Simulation summary

Compound  Symmetry  System  experiment  Functional  Remark  Result
Na13Ni7O20  P1  -  -  r2SCAN+U  -  volumetric mass density 4.22 g/cm^3; energy above the convex hull of competing phases 69 meV atom⁻¹
MgCr2O7  Ama2  -  -  GGA-PBE  -  formation enthalpy -1.93 eV/atom
K-Ag-Bi compound K5AgBi2  P63/mmc  -  -  the learned potential PET-MAD  -  energy of the lowest competing structure found in a search relative to this crystal -9 meV atom⁻¹
H6Si2O  Cmc21  -  -  HSE06  -  theoretical min. direct gap 6.29 eV
silver indium telluride AgInTe2  I-42d  -  formation enthalpy = -123 kJ/mol, or -0.3187 eV/atom  GGA-PBEsol  -  formation enthalpy -0.22 eV/atom
Co3Ni2Pt  P-62m  -  -  r²SCAN  -  average volume per atom 11.5 Å3/atom
BaPa2O6  P-62m  -  -  r²SCAN  -  volumetric mass density 9.49 g/cm^3; crystal binding energy relative to isolated atoms 6.92 eV/atom
Ni-Pd-Tl compound NiPd6Tl  P4/mmm  -  -  r²SCAN  -  formation enthalpy -0.08 eV/atom
Cs2P3  Fmmm  -  -  GGA-PBE  -  formation enthalpy -0.51 eV/atom
Ta-Re compound Ta3Re  Pm-3n  -  -  r²SCAN  -  shear modulus 74 GPa; Young's modulus E 202 GPa
K2NaPuF6  Fm-3m  -  -  r²SCAN  -  formation enthalpy -3.37 eV/atom
cesium potassium zinc arsenide CsK2Zn3As3  P-6m2  -  -  HSEsol  -  formation enthalpy -0.53 eV/atom
magnesium nickel silicide MgNiSi  Cmcm  -  -  a learned potential, on a structure that the potential relaxed and DFT didn't  -  MLIP-relaxed volume (no DFT relaxation) 13.44 Å3/atom; MLIP formation energy (MLIP-relaxed structure, no DFT relaxation) -0.401 eV/atom; MLIP energy above competing phases (MLIP-relaxed structure, no DFT relaxation) 15 meV atom⁻¹
Ir-Pt compound IrPt8  R-3  spin polarisation off  -  r²SCAN  -  volumetric mass density 21.33 g/cm^3; crystal binding energy relative to isolated atoms 5.81 eV/atom; N(EF) 1.681 per eV per atom
K2PtAt6  P4/mnc  compare: unasked  -  GGA-PBE  -  PBE-optimized volume 42.39 Å3/atom; formation energy (DFT-PBE) -0.613 eV/atom
Ba-Hg-Zn compound BaHg2Zn2  I4/mmm  -  -  r²SCAN  -  magnetic moment 0.00 μ_B/atom
Na2CuBP2  Ibam  -  -  HSE06  -  theoretical band gap 1.12 eV
rubidium platinum selenide Rb2Pt3Se4  Fddd  -  -  r2SCAN+rVV10  -  magnetic moment 0.00 μ_B/atom
Cr(OH)Cl2·H2O  Cm  -  -  r2SCAN+U+rVV10  -  magnetic moment 0.38 μ_B/atom
potassium cobalt aluminum oxide K2CoAlO4  C2  -  -  r2SCAN+U  -  volumetric mass density 3.23 g/cm^3; energy above the convex hull of competing phases 24 meV atom⁻¹
KV4C2O3  P63/mmc  -  -  r²SCAN  -  magnetic moment 0.00 μ_B/atom
lithium lanthanum iron telluride LiLaFeTe3  Cmcm  -  -  r²SCAN  -  theoretical min. direct gap 0.93 eV
MnCoGe  P63mc  -  MnCoGe (TiNiSi type, Pnma): saturation moment per atom = 1.38 μB (approximate); MnCoGe (hexagonal Ni2In-type, P63/mmc): ordered moment = 2.4 μB (for Mn, NMR)  r²SCAN  the magnetic order is undecided  maximum atomic magnetic moment μ_max 3.54 Bohr magnetons; magnetic polarization J 0.00 T; absolute spin polarisation at the Fermi level 0.0 %; energy of the lowest non-ferromagnetic order relative to the ferromagnetic state -1 meV per magnetic atom
V3TeCl7  P3m1  -  -  r2SCAN+U+rVV10  -  average volume per atom 24.4 Å3/atom